Calculated properties

In2AgSn (space group P4/mmm) was studied in PET-OMat-S (machine-learned potential) (remark: without LO-TO splitting), where its highest zone-center phonon frequency equals 97 cm-1.
Within PET-OMAD-S (machine-learned potential), Cu2ZnPbS4 (space group I-42m) (remark: without LO-TO splitting) is found to have a highest zone-center phonon frequency of 310 cm-1.
Rb2CaH4 (space group I4/mmm) (-3% biaxial strain in the (110) plane, other dimensions held) was studied in r2SCAN (remark: without LO-TO splitting), where its highest zone-center phonon frequency equals 1248 cm-1.
rutile TiO2 (space group P4_2/mnm) (biaxially strained by +1.5% in the (001) plane) was studied in PBE (remark: without LO-TO splitting), where its highest zone-center phonon frequency equals 744 cm-1. In the lab, unstrained TiO2 (rutile, P42/mnm) shows a highest zone-centre phonon of 826 cm⁻¹ (Raman-active B2g mode).
Within PBE+D3(BJ), BiSbSeTe2 (space group R3m) (remark: without LO-TO splitting) is found to have a highest zone-center phonon frequency of 169 cm-1.
ordered HfSn0.5Si0.5O4 (space group I-4m2) was studied in SevenNet-l3i5+D3(BJ) (machine-learned potential) (remark: without LO-TO splitting), where its highest zone-center phonon frequency equals 930 cm-1.
Within PET-MAD-S 1.6 (machine-learned potential), AuBiSn2 (space group P-3m1) (remark: without LO-TO splitting) is found to have a highest zone-center phonon frequency of 130 cm-1.
Within PBEsol+U, MnAl (space group Pm-3m) (remark: without LO-TO splitting) is found to have a highest zone-center phonon frequency of 347 cm-1.
Within r2SCAN, Au2PbP2 (space group Cmcm) (remark: without LO-TO splitting) is found to have a highest zone-center phonon frequency of 519 cm-1.
Within CHGNet 0.3.0 (machine-learned potential), La2CoHfO6 (space group Fm-3m) (remark: not the ground state; without LO-TO splitting) is found to have a highest zone-center phonon frequency of 793 cm-1.
In6PSb5 (space group P-4m2) was studied in PET-OMat-S (machine-learned potential) (remark: without LO-TO splitting), where its highest zone-center phonon frequency equals 254 cm-1.
Within PBE, YPdZnAl (space group F-43m) (remark: without LO-TO splitting) is found to have a highest zone-center phonon frequency of 208 cm-1.
Pt2NiZn (space group C2/m) was studied in PET-OMat-S (machine-learned potential) (remark: without LO-TO splitting), where its highest zone-center phonon frequency equals 234 cm-1.
Within LDA, RbTaO3 (space group Amm2) (remark: without LO-TO splitting) is found to have a highest zone-center phonon frequency of 512 cm-1.
Within PET-OMat-S (machine-learned potential), ordered Cd0.125Hg0.875S0.75Te0.25 (space group P3m1) (remark: without LO-TO splitting) is found to have a highest zone-center phonon frequency of 265 cm-1.
Sc5InN6 (space group C2/m) was studied in PET-MAD-S 1.6+D3(BJ) (machine-learned potential) (remark: without LO-TO splitting), where its highest zone-center phonon frequency equals 664 cm-1.
SnSSe (space group P2/m) (+1% uniaxial strain parallel to [001]) was studied in PBE+D3(BJ) (remark: without LO-TO splitting), where its highest zone-center phonon frequency equals 300 cm-1.
RhAl (space group Pm-3m) (on the lattice of NiAl) was studied in r2SCAN (remark: without LO-TO splitting), where its highest zone-center phonon frequency equals 370 cm-1.
Within SevenNet-l3i5 (machine-learned potential), Cd4SeTe3 (space group P3m1) (remark: without LO-TO splitting) is found to have a highest zone-center phonon frequency of 168 cm-1.
Within LDA, AlB2 (space group P6/mmm) (remark: without LO-TO splitting) is found to have a highest zone-center phonon frequency of 1007 cm-1. When AlB2 (P6/mmm) is measured, the highest zone-centre phonon is 980 cm⁻¹ (hexagonal AlB2-type, Raman scattering).
YGaN2 (space group P-4m2) (at the lattice parameters of ScGaN2) was studied in SevenNet-l3i5 (machine-learned potential) (remark: without LO-TO splitting), where its highest zone-center phonon frequency equals 640 cm-1.
ordered W0.75Mo0.25O3 (space group P4) (biaxially strained by -1.5% in the (001) plane) was studied in MACE-MPA-0 (machine-learned potential) (remark: without LO-TO splitting), where its highest zone-center phonon frequency equals 1030 cm-1.
GaAs (biaxially strained by +0.75% in the (110) plane) was studied in MACE-MPA-0 (machine-learned potential) (remark: without LO-TO splitting), where its highest zone-center phonon frequency equals 245 cm-1. Experiment gives unstrained GaAs (F-43m) a highest zone-centre phonon of 269.1 cm⁻¹ (polycrystal, 295 K, micro-Raman).
ordered Si0.5Ge0.5 (space group P-3m1) (-1.5% uniaxial strain parallel to [0001]) was studied in PET-OMat-S (machine-learned potential) (remark: without LO-TO splitting), where its highest zone-center phonon frequency equals 472 cm-1. In the lab, Si0.5Ge0.5 (diamond-type random alloy, Fd-3m) shows a highest zone-centre phonon of 490 cm⁻¹ (film, 300 K, Raman scattering).
Within PBEsol, smithsonite (ZnCO3) (space group R-3c) (remark: without LO-TO splitting) is found to have a highest zone-center phonon frequency of 1404 cm-1. Experiment gives ZnCO3 (R-3c) a highest zone-centre phonon of 1408 cm⁻¹ (powder, Raman).
Within PBE, PbCd2SSe2 (space group P-3m1) ((0001) biaxial strain, ε∥ = +3.6%, ε⊥ = 0) (remark: without LO-TO splitting) is found to have a highest zone-center phonon frequency of 177 cm-1.
Within PBE+D3, cubic BaF2 (space group Fm-3m) (remark: without LO-TO splitting) is found to have a highest zone-center phonon frequency of 242 cm-1. As measured, BaF2 (Fm-3m) has a highest zone-centre phonon of 240.9 cm⁻¹ (fluorite, single crystal, 300 K, Raman spectroscopy).
Within MACE-MPA-0 (machine-learned potential), ordered Ge1.5Si1.5N4 (space group R3) (remark: without LO-TO splitting) is found to have a highest zone-center phonon frequency of 877 cm-1.
Within PET-OMat-S (machine-learned potential), Ge3Hf3N8 (space group Pm) (remark: without LO-TO splitting) is found to have a highest zone-center phonon frequency of 878 cm-1.
Within PBE, InB3P4 (space group P-43m) (remark: without LO-TO splitting) is found to have a highest zone-center phonon frequency of 633 cm-1.
Within LDA, a 2D sheet of CdCl2 (+3% in-plane uniaxial strain perpendicular to the shortest lattice vector, other dimensions fixed) (remark: without LO-TO splitting) is found to have a highest zone-center phonon frequency of 234 cm-1.
Within PBEsol, TiS (space group P-6m2) (remark: without LO-TO splitting) is found to have a highest zone-center phonon frequency of 388 cm-1.